DFT results

When MnWSn (P6$_3$/mmc) is calculated with PBEsol, the E$_{form}$ is 0.7 eV/atom.
We ran PBEsol on Li3SbO4 (Pmn21) and found that its orientationally averaged effective hole mass (harmonic average) is 1.165 mₑ.
We ran r2SCAN on In$_4$SiO$_8$ (C2/m) (pressurized to 4.5 GPa) and found that its unit-cell parameter a is 12.76 Å, its cell parameter along the b axis is 3.139 Å, its unit-cell parameter c is 9.972 Å, its mass density is 6.390 g/cm^3, its mean NN distance is 1.953 Å and its distance from silicon to the closest atom in its first coordination shell is 1.696 Å.
When Mg3Zn5SSe7 (Pm) (-1.5% biaxial strain in the (010) plane) is calculated with PET-OMat-S (machine-learned potential), the atomic volume is 24 Å³/atom.
We ran PBE on VPtTe$_4$ (P2/m) (pressurized to 6 GPa) and found that its electronic density of states near the Fermi level (within about 0.2 eV) is 0.535 states/eV per atom, its spin polarisation in the vicinity of the Fermi level is 41.28 % and its max. atomic spin moment m$_s$ is 1.469 Bohr magnetons.
When Ba$_5$P$_4$ (Pnma) (+1.6% [001] uniaxial strain, lateral dimensions fixed) is calculated with B3LYP, the theoretical E$_{gap}$ is 2.3 eV.
In experiments on BN (hexagonal layered (hBN), P63/mmc), the size of the birefringence is 0.9 (single crystal, at 250 nm, optically negative, imaging spectroscopic ellipsometry). In experiments on BN (phase not stated), the refractive index is 2.117 (at 589 nm, cation coordination 4, mean if anisotropic). In experiments on BN (zincblende, F-43m), the electronic permittivity is 4.5. When w-boron nitride is calculated with PBE, the min. optical phonon freq. at Γ (imag. as negative) is 471.8 cm⁻¹, the average high-frequency dielectric constant is 4.623, the static refractive index n(0) averaged over directions is 2.150 and the n$_e$ − n$_o$ is 0.037.
When HAsTe$_3$ (R$\bar{3}$) (pressurized to 1 GPa) is calculated with PBE+D3(BJ), the unit-cell parameter a is 7.134 Å, the unit-cell parameter c is 15.13 Å, the mass density is 6.852 g/cm^3, the mean NN distance is 2.367 Å, the distance from arsenic to the closest atom in its first coordination shell is 2.864 Å and the first-shell As bond distance (max.) is 2.922 Å.